First-principles data

## cubic Co-Pt compound CoPt3 [Pm-3m]
HSE12s results
DOS within ~0.2 eV of EF: 0.545 states/eV per atom
spin polarisation in the vicinity of the Fermi level: -10.70 %
largest on-site spin moment: 2.653 μB
measured: ordered moment = 1.64 μB (Cu3Au type, for Co, atomically ordered)

## cubic SnTaF6 (tin tantalum fluoride) [Fm-3m]
vdW-DF-cx results
DOS within ~0.2 eV of EF: 1.521 states/eV per atom

## HfSi2 [P6222], on the lattice of VSi2
LDA (VWN) results
DOS within ~0.2 eV of EF: 0.351 states/eV per atom

## C16 RhZr2
HISS results
DOS within ~0.2 eV of EF: 0.814 states/eV per atom

## MgSc2Ru [P4/mmm], on the lattice of MgSc2Zr
GGA-PBEsol results
DOS within ~0.2 eV of EF: 0.541 states/eV per atom
mean magnitude of the group velocity on the Fermi surface: 4.490 10⁵ m/s

## Mg2Zr2Cd [I4/mmm], on the lattice of Mg2Zr2Zn
r2SCAN+rVV10+SOC results
DOS within ~0.2 eV of EF: 0.767 states/eV per atom

## full-Heusler MnCo2Sn, +3% uniaxial strain along [110]
HSE results
DOS within ~0.2 eV of EF: 0.543 states/eV per atom
spin polarisation in the vicinity of the Fermi level: -60.51 %
largest on-site spin moment: 4.127 μB
measured: unstrained MnCo2Sn (L2_1, Fm-3m): ordered moment = 3.6 μB (for Mn)

## tetragonal Re-Ni compound ReNi8 [I4/mmm]
LDA results
DOS within ~0.2 eV of EF: 1.158 states/eV per atom

## PtIr2Cu3 [P-6m2], +2.25% biaxial strain in the (0001) plane
r²SCAN results
DOS within ~0.2 eV of EF: 1.160 states/eV per atom
direction-averaged in-plane stress σip (positive for tension): 9.395 GPa

## BaCaAu2Ag2 [P-3m1]
LDA results
DOS within ~0.2 eV of EF: 0.344 states/eV per atom

## GdCuMnGe2 [I-4m2]
GGA-PBEsol results
DOS within ~0.2 eV of EF: 0.527 states/eV per atom
spin polarisation in the vicinity of the Fermi level: -28.32 %
shear modulus (VRH average): 57.25 GPa
Young's modulus (Voigt–Reuss–Hill average): 145.5 GPa
second-order elastic constant C11: 172.0 GPa
second-order elastic constant C12: 55.27 GPa

## cubic Rb2CdF6 (rubidium cadmium fluoride) [Fm-3m]
HSE results
remark: doubtful: a missing or small moment may come from starting with too little spin, or none
DOS within ~0.2 eV of EF: 0.936 states/eV per atom

## Ba2SnNbO6 [Fm-3m], on the lattice of Ba2SnBiO6
HSE results
DOS within ~0.2 eV of EF: 0.154 states/eV per atom

## tetragonal Hf-Zr-Pd compound HfZr3Pd2 [P4mm], at 2 GPa
HSE results
DOS within ~0.2 eV of EF: 0.509 states/eV per atom

## γ-TiAl [P4/mmm]
r2SCAN+rVV10 results
DOS within ~0.2 eV of EF: 0.804 states/eV per atom
mean magnitude of the group velocity on the Fermi surface: 4.055 10⁵ m/s

## ScSe [P63/mmc]
GGA-PBEsol results
DOS within ~0.2 eV of EF: 0.667 states/eV per atom
mean magnitude of the group velocity on the Fermi surface: 3.735 10⁵ m/s
shear modulus (VRH average): 52.68 GPa
Young's modulus (Voigt–Reuss–Hill average): 132.4 GPa
second-order elastic constant C11: 136.0 GPa
second-order elastic constant C12: 47.62 GPa

## monoclinic MoNiSi2 (molybdenum nickel silicide) [Cm]
GGA-PBEsol results
DOS within ~0.2 eV of EF: 0.527 states/eV per atom
mean magnitude of the group velocity on the Fermi surface: 2.751 10⁵ m/s
shear modulus (VRH average): 73.20 GPa
Young's modulus (Voigt–Reuss–Hill average): 196.3 GPa
directionally averaged bare plasma frequency: 3.062 eV
(ρλ)_avg over directions: 17.73 10⁻¹⁶ Ω m²

## VTi3C2N2 [P4/mmm]
r²SCAN results
DOS within ~0.2 eV of EF: 0.419 states/eV per atom

## tetragonal Mg2YSi2 (magnesium yttrium silicide) [P4/mmm], +1.6% biaxial strain in the (001) plane, other dimensions held
r²SCAN results
DOS within ~0.2 eV of EF: 0.309 states/eV per atom
strain energy per atom: 5.650 meV atom⁻¹
direction-averaged in-plane stress σip (positive for tension): 2.674 GPa

## orthorhombic TaZr3C2N2 [Cmmm]
GGA-PBEsol results
DOS within ~0.2 eV of EF: 0.292 states/eV per atom
shear modulus (VRH average): 185.8 GPa
Young's modulus (Voigt–Reuss–Hill average): 456.1 GPa
Poisson's ratio (Voigt–Reuss–Hill average): 0.227
longitudinal sound speed in the polycrystalline material: 7.680 km/s
transverse wave speed cT in a polycrystalline solid: 4.563 km/s

## Ti2CuAl3 [R-3m]
LDA results
DOS within ~0.2 eV of EF: 0.980 states/eV per atom
largest on-site spin moment: 0.000 μB

## trigonal In3N2As [P3m1]
WC results
DOS within ~0.2 eV of EF: 0.156 states/eV per atom

## Sc3C2 [R-3m]
r²SCAN results
DOS within ~0.2 eV of EF: 0.251 states/eV per atom
directionally averaged bare plasma frequency: 2.051 eV
Drude plasma frequency for light polarized in the basal plane: 2.508 eV
(ρλ)_avg over directions: 39.34 10⁻¹⁶ Ω m²
ab-plane ρ × λ: 26.32 10⁻¹⁶ Ω m²
energy relative to the P-3m1 phase: 7.85 meV atom⁻¹

## rhombohedral AgGeP [R3m]
TASK results
DOS within ~0.2 eV of EF: 0.206 states/eV per atom
mean magnitude of the group velocity on the Fermi surface: 4.736 10⁵ m/s

## rhombohedral Sn2TiSe6 (tin titanium selenide) [R-3]
r2SCAN+D3(BJ) results
DOS within ~0.2 eV of EF: 0.182 states/eV per atom

## cubic Hf-Ru-Rh-Ga compound HfRuRhGa [F-43m]
LDA (VWN) results
DOS within ~0.2 eV of EF: 0.097 states/eV per atom

## AlB2-type CrB2, +0.75% shear strain between [1-100] and [11-20]
MS-B86bl results
DOS within ~0.2 eV of EF: 0.442 states/eV per atom
mean magnitude of the group velocity on the Fermi surface: 3.280 10⁵ m/s
spin polarisation in the vicinity of the Fermi level: 61.27 %
largest on-site spin moment: 2.000 μB
strain energy per atom: 0.319 meV atom⁻¹
shear stress: 1.683 GPa
measured: CrB2 (P6/mmm): ordered moment = 0.5 μB (for Cr, in a cycloidal order, by neutron scattering, on a very thin sample)

## YMo5 [P4/mmm]
vdW-DF-cx results
DOS within ~0.2 eV of EF: 0.786 states/eV per atom

## orthorhombic ZrTa2Ge2Si4 [C222]
HSE results
DOS within ~0.2 eV of EF: 0.167 states/eV per atom

## orthorhombic V-Ga compound VGa [Cmcm], on the lattice of TaGa
HSE12 results
DOS within ~0.2 eV of EF: 0.195 states/eV per atom
mean magnitude of the group velocity on the Fermi surface: 3.939 10⁵ m/s

## ZrAl2Si2 [P-3m1]
GGA-PBEsol results
DOS within ~0.2 eV of EF: 0.254 states/eV per atom
shear modulus (VRH average): 48.45 GPa
Young's modulus (Voigt–Reuss–Hill average): 125.7 GPa
second-order elastic constant C11: 157.7 GPa
second-order elastic constant C12: 77.85 GPa
second-order elastic constant C13: 74.09 GPa

## infinite-layer SrCuO2 [P4/mmm], +1.2% uniaxial strain along [110]
LAK results
DOS within ~0.2 eV of EF: 0.184 states/eV per atom
mean magnitude of the group velocity on the Fermi surface: 6.639 10⁵ m/s
strain energy per atom: 1.303 meV atom⁻¹
uniaxial stress σ (positive in tension): 3.072 GPa